DFT results

crystal & symmetry & case & method & remark & result & expt. \\
\hline
B3ReU & P6_3/mmc & +3.6% biaxial strain in the (0001) plane & mBEEF & - & volume per atom 11.6 Å³/atom & unstrained B3ReU (P63/mmc): volume = 11.40 Å³/atom (diffraction) \\
PbZnSe2 & Pmc21 & - & HSE06 hybrid DFT & - & calculated smallest direct gap 2.396 eV; median of the optical transition energies 5.277 eV & - \\
ordered Zr0.75Ti0.25O2 & P-43m & - & HSE06 hybrid DFT & - & calculated smallest direct gap 5.214 eV & - \\
ordered AlAs0.25Sb0.75 & Pc & - & PET-OMat-S+D3(BJ) (machine-learned potential) & - & isotropic shear modulus μ (Hill approximation) 30.70 GPa; E_Hill 78.29 GPa; ω_max(Γ) of the simulation cell 354.8 cm⁻¹; total-energy difference E − E(ordered I-42m) 3.785 meV atom⁻¹; isotropic Poisson ratio (VRH) 0.275; empirically estimated Vickers hardness 4.635 GPa & - \\
NiO3Ti & R32 & - & DFT (PBEsol) & not the ground state & calculated band gap 0.31 eV & - \\
Fe2InSi & P4/mmm & - & DFT (PBEsol) & doubtful & C11 297.1 GPa; C12 120.2 GPa; C13 105.3 GPa & - \\
Ga2MoZr2 & P4/mbm & - & DFT (PBEsol) & - & ΔEf -0.48 eV per atom & - \\
AgBiCl6Cs2 double perovskite & - & -0.75% biaxial strain in the (001) plane & vdW-DF-C09 & - & calculated band gap 1.62 eV & unstrained AgBiCl6Cs2 (elpasolite (double perovskite), Fm-3m): band gap = 2.77 eV (powder, indirect) \\
AsGaIn3P3 & Amm2 & - & DFT (PBEsol) & - & volume per atom 24.6 Å³/atom & - \\
BaAl4 & I4/mmm & +0.75% biaxial strain in the (001) plane & r2SCAN meta-GGA & - & electronic density of states near the Fermi level (within about 0.2 eV) 0.266 states/eV per atom; total energy per atom referenced to zero strain 0.828 meV atom⁻¹; average of the two in-plane principal stresses (tension taken as positive) 0.727 GPa & - \\
Br2Li5N & Immm & +3% biaxial strain in the (001) plane & MACE-MPA-0 (machine-learned potential) & - & total energy per atom referenced to zero strain 5.970 meV atom⁻¹; average of the two in-plane principal stresses (tension taken as positive) 1.766 GPa & - \\
RbK2Cu3As2 & R-3m & - & HSE06 hybrid DFT & - & compression modulus 24 GPa & - \\